When Hf3InN in No. 63 is calculated with r2SCAN, from the Fermi surface, the average plasma frequency is 3.79 eV. We ran r2SCAN+rVV10, from the Fermi surface on ordered CuSe0.5S0.5 in No. 160 and found that its average plasma frequency is 3.69 eV. When Er15Ga2Si14 in Immm is calculated with r2SCAN+rVV10, from the Fermi surface, the average plasma frequency is 3.38 eV. We ran r2SCAN+rVV10, from the Fermi surface on ZnGaAl2 in No. 160 and found that its average plasma frequency is 9.00 eV. We ran r2SCAN+rVV10, from the Fermi surface on Sn2Se3 in No. 164 and found that its average plasma frequency is 2.85 eV. We ran r2SCAN, from the Fermi surface on Ta2VMn3 in P-3m1 and found that its average plasma frequency is 4.62 eV. When Ca5Sn2Ge2Te3 in P4/mmm is calculated with r2SCAN, from the Fermi surface, the average plasma frequency is 2.90 eV. When Zr3TaC4 in No. 65 is calculated with r2SCAN, from the Fermi surface, the average plasma frequency is 5.22 eV. We ran r2SCAN, from the Fermi surface on tau-boride Ti3Ni20B6 and found that its average plasma frequency is 2.45 eV. When Ge4S5 in No. 12 is calculated with r2SCAN+rVV10, from the Fermi surface, the average plasma frequency is 3.21 eV. When Po2Te in No. 123 is calculated with r2SCAN, from the Fermi surface, the average plasma frequency is 10.21 eV. When Ni3Ga3Al in No. 160 is calculated with r2SCAN, from the Fermi surface, the average plasma frequency is 5.95 eV. When KTaTe3 in Pnma is calculated with r2SCAN, from the Fermi surface, the average plasma frequency is 0.30 eV. When CsNa4Ba in No. 216 is calculated with r2SCAN, from the Fermi surface, the average plasma frequency is 1.70 eV. We ran r2SCAN, from the Fermi surface on PdAu3H in R-3m and found that its average plasma frequency is 7.67 eV. We ran r2SCAN, from the Fermi surface on Mg3Au4Zn in P4/mmm and found that its average plasma frequency is 7.94 eV. When Bi2Sb in No. 74 is calculated with r2SCAN+rVV10, from the Fermi surface, the average plasma frequency is 2.73 eV. We ran r2SCAN, from the Fermi surface on epsilon-Cu3Sn in No. 59 and found that its average plasma frequency is 7.43 eV. When PdGe2 in No. 225 is calculated with r2SCAN, from the Fermi surface, the average plasma frequency is 6.90 eV. When LaTe2S in No. 63 is calculated with r2SCAN+rVV10, from the Fermi surface, the average plasma frequency is 6.48 eV. When NaBa2SrTi2Ta2O12 in P-4m2 is calculated with r2SCAN, from the Fermi surface, the average plasma frequency is 2.54 eV. We ran r2SCAN+D4, from the Fermi surface on YHf in No. 129 and found that its average plasma frequency is 3.41 eV. When TlIn2Pb in No. 123 is calculated with r2SCAN+rVV10, from the Fermi surface, the average plasma frequency is 8.31 eV. We ran r2SCAN, from the Fermi surface on PtAl4 in No. 12 and found that its average plasma frequency is 2.22 eV. When YPd in Cmcm is calculated with r2SCAN, from the Fermi surface, the average plasma frequency is 4.76 eV. When Na2Hf3S6 in No. 12 is calculated with r2SCAN, from the Fermi surface, the average plasma frequency is 3.58 eV. We ran r2SCAN, from the Fermi surface on AuZn2 in P-62m and found that its average plasma frequency is 6.95 eV. When PdTe2 in No. 164 is calculated with r2SCAN, from the Fermi surface, the average plasma frequency is 5.58 eV. In experiments on PdTe2 (P-3m1), the plasma energy is 4.5 eV (in the basal plane, 10 K, infrared reflectivity). When Sm12Ni27Sb20 in No. 25 is calculated with r2SCAN+rVV10, from the Fermi surface, the average plasma frequency is 2.65 eV. We ran r2SCAN, from the Fermi surface on Sc2NiS in No. 63 and found that its average plasma frequency is 3.29 eV. When cubic Laves phase ZrMo2 is calculated with r2SCAN, from the Fermi surface, the average plasma frequency is 5.09 eV. We ran r2SCAN+rVV10, from the Fermi surface on Sn2As in P-3m1 and found that its average plasma frequency is 8.62 eV.